crystal; space group; system; experiment; theory; remark; result
Cs2PbSi; P-42c, No. 112; -; -; r2SCAN meta-GGA; -; ΔHf -0.3 eV per atom
Ca6CuSn2N; Fm-3m; temperature: 600, doping: 19; -; r²SCAN's bands with HSE06's correction to the gap (with spin-orbit coupling); -; computed Eg with SOC (negative values indicate band overlap) 0.79 eV
Sc10O6Se9; P-1, No. 2; -; -; r²SCAN+rVV10; -; "modulus of rigidity (G) 55 GPa; tensile modulus 137 GPa"
ZrWO5; P4/n; -; -; r²SCAN+U; -; net spin moment 0.0 μ_B/atom
stibiocolumbite (NbSbO4); -; -; -; r²SCAN+rVV10; -; net spin moment 0.0 μ_B/atom
TlGeTe2(2 1 0); Pbam, No. 55; -; -; r²SCAN+rVV10; may be polar; surface energy per unit area 0.2 J/m²
ZrSn3O8; Immm, No. 71; temperature: 300; -; Boltzmann equation in PET-MAD, on a structure that the potential relaxed and DFT didn't; -; "average lattice thermal conductivity at 300 K from the Boltzmann transport equation with a machine-learned potential 28.39 W/m-K; maximum directional lattice thermal conductivity κ_lat at T = 300 K (BTE with MLIP force constants) 36.90 W/m-K; κL along the lowest-κ direction at 300 K (MLIP, BTE) 24.01 W/m-K; lattice thermal conductivity anisotropy ratio κ_max/κ_min at 300 K (BTE, machine-learned potential) 1.54; directionally averaged lattice thermal conductivity κL of the isotopically pure crystal at 300 K from the phonon BTE with an ML potential 29.53 W/m-K; MLIP-predicted mean relative line width of the phonon modes at 300 K from the Peierls-Boltzmann equation 1.00 %"
B2AsP; I-42d, No. 122; -; -; r2SCAN meta-GGA; -; "r2SCAN-BTE κl ∥ a at 300 K 262.76 W/m-K; κph(300 K) parallel to b from the Peierls–Boltzmann equation at the r²SCAN level 262.76 W/m-K; lattice thermal conductivity κL in the c direction at 300 K from the phonon BTE with the r2SCAN functional 263.27 W/m-K; phonon mean free path at 50% cumulative lattice thermal conductivity at 300 K (BTE, r2SCAN) 743.5 nm; isotopically pure average lattice thermal conductivity at 300 K (r2SCAN, BTE) 274.17 W/m-K; 4-phonon to total scattering rate ratio for heat-carrying modes (phonon BTE, r2SCAN, 300 K) 3.5 %"
YInTe2; R-3m, No. 166; -; -; HSE06 hybrid DFT; -; computed band gap 0.2 eV
TlBiO2; P4mm; -; -; rev-vdW-DF2; -; net spin moment 0.0 μ_B/atom
Fe3N; C2221, No. 20; -; Fe3N (P6322): bulk modulus = 154 GPa (powder, synchrotron X-ray diffraction in a diamond anvil cell); r2SCAN meta-GGA; -; compression modulus 171 GPa
Cu6TaNbTe8; F-43m; -; -; r2SCAN meta-GGA; -; "modulus of rigidity (G) 23 GPa; tensile modulus 57 GPa"
Os4Al4Ge3; P-4c2, No. 116; -; -; HSE06 hybrid DFT; -; computed direct band gap 1.51 eV
YMoN3; C2/c; -; -; r2SCAN meta-GGA; -; "mass density 5.06 g cm⁻³; formation energy with respect to competing phases -63 meV per atom; cohesive energy per atom 5.93 eV per atom"
Ba6Sr4Mg2Ga2OsTa2W3O30; Immm; -; -; r²SCAN+U; -; net spin moment 0.0 μ_B/atom
K2Se5; C2/m, No. 12; -; -; HSE06 hybrid DFT; -; "computed direct band gap 1.77 eV; computed band gap in the presence of spin-orbit coupling 1.34 eV"
CaBi3Ge3As5O24; P3, No. 143; -; -; HSE06 hybrid DFT; -; computed band gap 3.6 eV
Co2InP; Pmmn, No. 59; -; -; DFT (PBEsol); -; net spin moment 0.0 μ_B/atom
NdAl(BO3)2; R-3; -; -; r2SCAN meta-GGA; 4f moments left out; net spin moment 0.0 μ_B/atom
CoGaGe; F-43m; -; -; r2SCAN meta-GGA; -; "hyperbolic bandwidth 0.00 eV; chroma in the L*a*b* color space 1; lightness index L* 74; a* value 0.00; b* -1; lowest of the three principal plasma energies 6.74 eV"
Na2ZnPbSn4; Cc, No. 9; -; -; r2SCAN meta-GGA; -; formation energy with respect to competing phases 20 meV per atom
LiMg4Pd4GeSb3; R3m; -; -; r²SCAN+rVV10; -; "reflectivity difference ΔR between polarisations at λ = 633 nm 6 points; a* minus b* in the CIE L*a*b* colour space 67"
ZnAlSbSe; Pmn21, No. 31; -; -; r²SCAN+rVV10; -; net spin moment 0.0 μ_B/atom
Ti3Mo2Ge3; P63/mcm; -; -; r2SCAN meta-GGA; -; ΔHf -0.5 eV per atom